First-principles data

| Formula | Symmetry | Case | Functional | Remark | Result | observed |
|---|---|---|---|---|---|---|
| hexagonal InPd3 | P63/mmc | - | DFT-PBEsol | - | resistivity at 300 K 21 μΩ cm | - |
| cubic Y3MgC | Pm-3m | +3% [110] uniaxial strain | SevenNet-0 (machine-learned potential) | - | volume 25 Å³/atom | - |
| tetragonal SnAg2CaSe4 | I-4 | - | DFT-PBEsol | without LO-TO splitting | highest zone-center phonon 222 cm-1 | - |
| rhombohedral Zr5TiC3 | R3 | - | DFT-HSE06 | - | formation energy -0.7 eV/atom | - |
| cubic Cd3ZnS4 | P-43m | - | TPSS | - | volume 24 Å³/atom | - |
| WPtAg | P4/nmm | -1.2% biaxial strain in the (001) plane | DFT-r2SCAN | - | lattice constant a 2.755 Å; lattice constant c 12.50 Å; density 17.04 g/cm³; mean distance to the nearest neighbour 2.724 Å; shortest distance from Pt to its first shell of neighbours 2.708 Å; longest distance from Pt to its first shell of neighbours 2.932 Å | - |
| orthorhombic Hg2BeSe3 | Cmc21 | - | DFT-HSE06 | - | highest zone-centre vibration of the computed cell 481.2 cm⁻¹ | - |
| orthorhombic In3La2Ge | Pmm2 | - | DFT-r2SCAN | - | density 6.884 g/cm³; mean distance to the nearest neighbour 2.904 Å; lattice constant a 4.448 Å; lattice constant b 4.682 Å; lattice constant c 8.048 Å; mean distance from the In site to its 3 nearest neighbours 2.704 Å | - |
| rhombohedral Zn4MgS2Se3 | R3m | - | DFT-r2SCAN | - | volume 22 Å³/atom | - |
| Eu2HfZrP4 | P2/m | - | DFT-HSE06 | not the ground state; without LO-TO splitting | highest zone-center phonon 324 cm-1 | - |
| triclinic AuAgBr2Cl2 | P-1 | -3% equibiaxial strain in (001) | PET-MAD-S 1.6+D3(BJ) (machine-learned potential) | - | lowest optical phonon at the zone centre (negative if imaginary) 28.59 cm⁻¹ | - |
| orthorhombic SnCu2Te3 | Imm2 | (001)-plane biaxial strain: +1.6%, cell clamped out of plane | DFT-PBEsol | - | density of states within about 0.2 eV of the Fermi level 0.168 states/eV per atom; energy relative to the unstrained cell 5.112 meV/atom; mean in-plane stress, positive in tension 1.749 GPa | - |
| monoclinic PtPdCa2H8 | C2/m | - | DFT-HSE06 | - | theoretical smallest direct gap 2.708 eV | - |
| KO3At | R3c | - | r²SCAN+D4 | doubtful: it includes the strain energy of another functional's geometry | formation energy -1.2 eV/atom | - |
| orthorhombic Cd2BeS2Se | Imm2 | - | DFT-r2SCAN | - | static dielectric constant 10 | - |
| 2H-WS2 | - | - | r²SCAN+rVV10 | - | volume 18 Å³/atom | volume = 17.68 Å³/atom (diffraction) |